Within PET-OMat-S (machine-learned potential), monoclinic tungsten trioxide in P2₁/c (biaxially strained by -1% in the (001) plane) (remark: doubtful) is found to have a volume of 14.1 Å³ per atom. Experimentally, unstrained WO3 (P21/c) has a volume of 13.24 Å³/atom (diffraction).